Computed values

At the DFT-PBE level, epsilon-ZrH2 (I4/mmm, #139) (P = 16 GPa) shows an atomic volume of 8.3 Å^3/atom. As measured, ZrH2 (I4/mmm) at ambient pressure has a volume of 9.09 Å³/atom (diffraction). At the DFT-PBEsol level, HfAl3 (Pm-3m) (on the lattice of HfIr3) shows a ρ(300 K) of 5.7 micro-ohm cm. In experiments on unstrained HfAl3 (I4/mmm), the resistivity is 16.8 μΩ cm (293 K). At the DFT-PBEsol level, cubic CsK3Cl4 (Pm-3m, #221) shows a G_H of 8.58 GPa, a Young's modulus (Voigt–Reuss–Hill average) of 22.06 GPa, a highest Γ-point phonon frequency of the simulation cell of 169.7 cm-1, a formation energy referenced to the Fm-3m phases of KCl and CsCl of 33.66 meV per atom, a ν (Hill average) of 0.285 and a v_L (polycrystal) of 3.451 km s⁻¹. At the DFT-PBEsol level, WMoIrPt (Pmm2) (on the lattice of WMoIrCu) shows a nearest-neighbor distance averaged over all atoms of 2.679 Å and an average distance from the Pt site to its 12 nearest neighbors of 2.712 Å.